formula & symmetry & system & theory & remark & result & expt. \\
\hline
Os$_2$LiNa$_2$O$_6$ & R-3 & - & DFT (LDA) & doubtful: it includes the strain energy of another functional's geometry & formation energy -1.57 eV per atom & - \\
ZrSi$_5$N$_8$ & R-3m & - & PET-OMat-S (machine-learned potential) & - & shear modulus (Hill average) 184.7 GPa; Young's modulus (Hill average) 440.6 GPa; elastic constant C11 541.2 GPa; elastic constant C12 111.3 GPa; elastic constant C13 103.7 GPa; elastic constant C33 440.6 GPa & - \\
MoSi2-type Pd$_2$Hf & - & (001) in-plane biaxial strain of +1.6% & DFT-PBE & - & strain normal to the (001) plane -1.454 % & - \\
AlTaO4 & I41/a & - & DFT-PBEsol & doubtful: it includes the strain energy of another functional's geometry & formation energy -2.92 eV per atom & - \\
PdCoSi$_2$ & P2$_1$ & uniaxially strained by +3% along [010] & DFT-PBEsol & - & longest distance from Si to its first shell of neighbours 2.960 Å; mean transverse strain -1.083 % & - \\
CdZnS2 & R3m & - & DFT-PBE & - & theoretical band gap 1.32 eV & - \\
Ni$_3$RuSi$_4$ & Pm & - & DFT-PBE & - & lattice constant a 5.448 Å; lattice constant b 3.068 Å; lattice constant c 6.033 Å; density 6.413 g/cm³; mean distance to the nearest neighbour 2.324 Å; β of the conventional cell 90.14 ° & - \\
Ba2ZrTiO6 & I4mm & on the lattice of Pb2ZrTiO6 & r²SCAN0 & - & theoretical band gap 5.06 eV & unstrained Ba2ZrTiO6 (alloy, Pm-3m): band gap 3.3 eV (diffuse reflectance) \\
ordered RbAgSi$_{0.5}$Ge$_{0.5}$O$_3$ & C2 & - & MACE-MPA-0+D3(BJ) (machine-learned potential) & - & shear modulus (Hill average) 18.48 GPa; Young's modulus (Hill average) 46.02 GPa & - \\
Hf$_2$Li$_6$O$_7$ & C2/c & - & DFT-PBE & - & shortest distance from Li to its first shell of neighbours 1.949 Å; longest distance from Li to its first shell of neighbours 2.389 Å & - \\
IrTiSi$_2$ & P2$_1$/m & uniaxially strained by +0.75% along [001] & DFT-PBEsol & - & theoretical band gap 0.00 eV & - \\
MoCdSr$_2$S$_6$ & I4/m & - & rSCAN & - & net magnetic moment 0.02 μB per atom & - \\